* Pd3RuGe4 [Pm, #6]: r2SCAN volume 15.7 Å^3/atom
* MoPtPdCu [F-43m]: HSE06 DOS within ~0.2 eV of EF 0.886 states/eV per atom, ⟨vF⟩ 3.008 10⁵ m/s
* V2Ru [P-3m1]: vdW-DF DOS within ~0.2 eV of EF 0.600 states/eV per atom
* GaIn6N7 [R3, #146], -1.2% [1-100] uniaxial strain: PBEsol E_strain 1.084 meV/atom, uniaxial stress σ (positive in tension) -1.884 GPa
* Nb3Zr3Ge2Si [P-62m, #189]: PBEsol volume 18.0 Å^3/atom
* alpha-tungsten diphosphide, +2.25% shear deformation between [010] and [100]: r2SCAN average nearest-neighbor distance ⟨dNN⟩ 2.377 Å, shortest P–neighbor distance in the first coordination shell 2.183 Å, longest P bond length in the first coordination shell 2.772 Å
* Zr3S3Se2Te [P3m1, #156], ε_biax = +1.6% in the (0001) plane, all other strains zero: GFN1-xTB (tight binding) DOS within ~0.2 eV of EF 0.547 states/eV per atom
* trilithium arsenate [P-43n, #218], biaxial ε∥ = +3%, (001) plane: LDA volume 10.4 Å^3/atom
* half-Heusler PtTiGe [F-43m, #216], biaxial ε∥ = -1.2%, (110) plane: MS2 (remark: doubtful) CBM effective mass 0.57 m0
* CoVGe [P4/nmm, #129]: r2SCAN theoretical density 7.060 g/cc, average nearest-neighbor distance ⟨dNN⟩ 2.381 Å
* sulphur [I4/mmm, #139]: r2SCAN+D3(BJ) length of lattice vector a 3.048 Å, c 9.493 Å, theoretical density 2.414 g/cc, average nearest-neighbor distance ⟨dNN⟩ 1.879 Å [measured: S (S8 molecular solid, Fddd): density = 2.07 g/cm³ (298 K)]
* β-indium(II) selenide, +2.4% shear deformation between [1-100] and [11-20]: GW (G₀W₀@PBE) calculated lowest direct bandgap 1.214 eV [measured: InSe (P63/mmc): band gap = 1.34 eV (as the energy of the lowest free exciton, at 17 K, by optical absorption, on a single crystal)]
* PdCuNa2K2S4 [Cm, #8]: MACE-MPA-0 (machine-learned potential) volume 22.9 Å^3/atom
* GdOCl [P4/nmm], +1.5% uniaxial strain along [001]: PBEsol magnetic moment per atom 2.33 Bohr magnetons per atom
* diiron silicide [P-3m1, #164], +1.6% [0001] uniaxial strain: OFR2 DOS within ~0.2 eV of EF 0.485 states/eV per atom, near-EF spin polarization 71.72 %, maximum atom-resolved spin moment 2.586 μB
* Ti4Te5S3 [Cm]: rVV10 volume 25.3 Å^3/atom
* CuCo [Pm-3m, #221], at 10 gigapascals: PET-OMat-S (machine-learned potential) enthalpy with the P-3m1 phase taken as zero 213.3 meV/atom
* Al2TeSe [P-6m2, #187]: vdW-DF2 lowest zone-center optical phonon frequency (negative if imaginary) 16.40 cm⁻¹
* Sr3V2Se7 [I4/mmm], at 1.5 GPa: BEEF-vdW calculated energy band gap 0.00 eV
* Pd2CoLa3Mg3 [P-62m, #189]: r2SCAN theoretical density 6.017 g/cc, average nearest-neighbor distance ⟨dNN⟩ 2.911 Å, length of lattice vector a 7.615 Å, c 4.185 Å, mean distance between the cobalt site and the 9 closest atoms 2.848 Å
* BiCs2F6 [Fm-3m, #225]: mBEEF (remark: doubtful: a missing or small moment may come from starting with too little spin, or none) calculated energy band gap 0.00 eV
* Ge5TeSe4 [C2/m], at 3 GPa: r2SCAN length of lattice vector a 13.13 Å, lattice constant b 3.968 Å, c 9.709 Å, theoretical density 6.081 g/cc, average nearest-neighbor distance ⟨dNN⟩ 2.749 Å, mean distance between the germanium site and the 6 closest atoms 2.805 Å
* ScSn2TaO6 [Fm-3m]: BEEF-vdW lowest zone-center optical phonon frequency (negative if imaginary) -168.0 cm⁻¹
* Ti4Si2CN [P-3m1, #164]: LDA enthalpy of formation -1.29 eV atom⁻¹